Computed values

Task: estimate the DFT-PBEsol result for CoGeNi3Si3 in No. 6.
Answer: unit cell dimension a 5.196 angstrom, cell length b 3.257 angstrom, cell parameter along the c axis 5.686 angstrom, mass density 6.763 g/cm³, nearest-neighbor distance averaged over all atoms 2.272 angstrom and β (conventional cell) 90.10 °

Task: estimate the DFT-PBEsol result for Si8Ti3V in No. 21 (+2% biaxial strain in the (001) plane, other dimensions held).
Answer: nearest-neighbor distance averaged over all atoms 2.531 angstrom, shortest bond length from Ti to its first coordination sphere 2.552 angstrom and maximum distance from Ti to its first-shell neighbors 2.806 angstrom

Task: estimate the optB88-vdW result for bcc iron in No. 229.
Answer: elastic tensor component C12 149.2 GPa, elastic tensor component C44 104.5 GPa, max. atomic spin moment ms 2.116 μB, VRH Poisson's ratio 0.304, polycrystalline longitudinal sound velocity 6.130 km/s and shear sound speed (polycrystalline) 3.254 km/s
Experimentally, it has a C12 of 141 GPa (α, single crystal), a C44 of 116 GPa (bcc, 250 K), an ordered moment of 2.2 μB (for Fe, neutron scattering), a Poisson's ratio of 0.3 (bcc), a longitudinal speed of sound of 5.95 km/s (polycrystal, 295 K) and a transverse speed of sound of 3.2 km/s (isotropic average).

Task: estimate the vdW-DF-C09 result for Hf3S6Se2Zr in No. 8 (-1.2% biaxial strain in the (100) plane).
Answer: computed lowest direct bandgap 0.256 eV

Task: estimate the DFT-PBEsol result for Ge2Pb2SSe2Te in No. 123.
Answer: mean atomic volume 26 A^3/atom

Q: What does PBE+U give for F11LaMn2 in No. 140?
A: The total magnetic moment per atom is 0.0 μB per atom.

Task: estimate the DFT-r2SCAN result for C3Ta2V in No. 12 (C2/m order).
Answer: mean atomic volume 11 A^3/atom

Task: estimate the LDA (VWN) result for rock-salt HgS in Fm-3m.
Answer: DOS within ~0.2 eV of EF 0.469 states/eV per atom and ⟨vF⟩ 5.907 10⁵ m/s

Task: estimate the DFT-r2SCAN result for silicon carbide (SiC) in No. 186.
Answer: formation energy per atom -0.4 eV per atom
Measurements on SiC (3C, F-43m) find a formation enthalpy of -0.347 eV/atom (300 K).

Task: estimate the MACE-MPA-0 (machine-learned potential) result for LaNaO6Zr2 in No. 8.
Answer: formation energy per atom -3.3 eV per atom

Q: What does DFT-PBE give for CoCs2P2 in No. 63?
A: The max. atomic spin moment ms is 1.030 μB.

Task: estimate the PET-MAD-S 1.6 (machine-learned potential) result for NiAs-type AuSn (+1% uniaxial strain along [11-20]).
Answer: frequency of the lowest Γ-point optical mode (negative values denote imaginary frequencies) 44.11 1/cm